[OFR2] DyCuOSe (P4/nmm) (remark: not the ground state): net magnetization = 1.24 μB/atom
[LDA+U] CaV₃O₈ (110) surface (No. 12), 4.7 Å film: net magnetization = 0.08 μB/atom
[LDA (VWN)] CdI2-type VBr2 (P-3m1), sheet, 4 layers (remark: not the ground state): net magnetization = 1.00 μB/atom
[PBEsol] Mn₂Fe₅Co (112̄0) surface (No. 160), 6.0 Å film (remark: doubtful): net magnetization = 1.34 μB/atom
[r2SCAN] CrIr (100) surface (No. 65), 8.6 Å film (remark: doubtful): net magnetization = 0.61 μB/atom
[HSE06] Ni₃Fe₃Cu₂ (No. 65): net magnetization = 1.50 μB/atom
[r2SCAN] Ni₄Cu₃ (No. 139): net magnetization = 0.34 μB/atom
[r2SCAN] Rh2Co (P-3m1), (10-10) surface, 9.1 Å film: net magnetization = 0.88 μB/atom
[PBEsol+U] scheelite-type UGeO₄: net magnetization = 0.33 μB/atom
[HSEsol] FeN₄ (110) surface (No. 2), 7.1 Å film: net magnetization = 0.30 μB/atom
[r2SCAN] NpAsS (100) surface (No. 129), 7.6 Å film: net magnetization = 1.31 μB/atom
[optPBE-vdW] Sr₂NiO₃Cl, slab model of the (100) surface, about 8 Å thick, with V for the outermost Ni: net magnetization = 0.21 μB/atom
[LDA+U+SOC] GdYPd₆In (No. 156): net magnetization = 0.79 μB/atom
[r2SCAN] Ru₂Co₃Ni₂ (No. 160): net magnetization = 1.16 μB/atom
[HSE06] AmP (110) surface (No. 225), 6.0 Å film: net magnetization = 3.01 μB/atom
[r2SCAN] CsCrSe₂ (112̄0) surface (No. 166), 5.8 Å film: net magnetization = 0.75 μB/atom
[PBEsol+SOC] CoNi₂Cu (110) surface (No. 123), 3.5 Å film: net magnetization = 0.78 μB/atom
[HSE06] Ti4Fe2As3, (010) film, about 11 Å thick ({10-10} on the underlying hexagonal axes), with Zr for the outermost Ti: net magnetization = 0.46 μB/atom
[PBEsol] Cs2NaFeCl6 double perovskite (Fm-3m), (110) surface, 7.3 Å film: net magnetization = 0.50 μB/atom
[r2SCAN] Pt₆Ni₅Zn (No. 71): net magnetization = 0.54 μB/atom
[PBEsol+SOC] Y3NpSb4 (Pm-3m): net magnetization = 0.44 μB/atom
[HSE12s] Co₃CuNi (No. 8): net magnetization = 1.45 μB/atom
[optPBE-vdW] FePdNi₄ (100) surface (No. 12), 15.1 Å film: net magnetization = 0.94 μB/atom
[PBEsol] MnCoB₂ (No. 26): net magnetization = 0.48 μB/atom [expt.: Co0.5Mn0.5B (alloy, Pnma): saturation moment per atom 0.4245 μB (VSM)]